DFT-r2SCAN gives PbVO₃ (space group No. 129) a volume of 15.4 Å3/atom. In experiments on PbVO3 (P4mm), the volume is 13.49 Å³/atom (293 K, diffraction).
DFT-HSE06 predicts that SrSm₂BeO₅ (space group No. 17) has a volume of 12.3 Å3/atom.